Crystal & Space group & System & Theory & Remark & Formation energy from the elements [eV per atom] & experiment \\
\hline
FeSe (iron selenide) & P4/nmm, no. 129 & sheet, layer number N = 1 & LDA & doubtful: it includes the strain energy of another functional's geometry & -0.29 & - \\
Ba$_2$PbO$_4$ (barium lead oxide) & Pbam, no. 55 & - & PBEsol & doubtful: it includes the strain energy of another functional's geometry & -1.99 & - \\
inverse perovskite PbBa$_3$O & Pm$\bar{3}$m, no. 221 & - & SCAN & doubtful: it includes the strain energy of another functional's geometry & -1.59 & - \\
AlInO$_3$ (aluminum indium oxide) & R3c, no. 161 & - & LDA & doubtful: it includes the strain energy of another functional's geometry & -2.63 & - \\
In2Ga4AlAuSb8 & Cm & - & PET-MAD-S 1.6 (machine-learned potential) & - & -0.16 & - \\
CsTl$_3$Sn$_2$Cl$_{12}$ (cesium thallium tin chloride) & P$\bar{4}$m2, no. 115 & - & r2SCAN+rVV10 & - & -1.45 & - \\
SnSi2 & I-4m2 & - & LDA & doubtful: it includes the strain energy of another functional's geometry & 0.14 & - \\
KAuCl4 & I4/mcm & - & PW91 & doubtful: it includes the strain energy of another functional's geometry & -0.89 & KAuCl4 (P21/c): formation enthalpy = -609 kJ/mol (isoperibol solution calorimetry) \\
α-cristobalite SiO$_2$ & - & - & LDA & doubtful: it includes the strain energy of another functional's geometry & -3.13 & formation enthalpy = -909 kJ/mol (α-cristobalite, 298 K) \\
c-BN & - & - & PET-OMAD-S (machine-learned potential) & - & -1.39 & formation enthalpy = -266.9 kJ/mol (powder, 298.15 K, fluorine bomb calorimetry) \\
intermetallic Hf$_{12}$CoAgBi$_4$ & P$\bar{6}$2m, no. 189 & - & PBE & - & -0.19 & - \\
In$_2$Al$_3$As$_5$ (indium aluminum arsenide) & R3m, no. 160 & - & PET-OMAD-S (machine-learned potential) & - & -0.32 & - \\
ZrMoIr$_2$Si$_2$ (zirconium molybdenum iridium silicide) & Pmn2$_1$, no. 31 & - & PBEsol & - & -0.87 & - \\
ScBiO3 & R3c & - & WC & - & -2.47 & - \\
Ga$_2$Cs$_2$Te$_3$S & P1, no. 1 & - & PBE & - & -0.82 & - \\
NbOBrI & C2 & sheet, 1 layer & PBE & doubtful: it includes the strain energy of another functional's geometry & -1.54 & - \\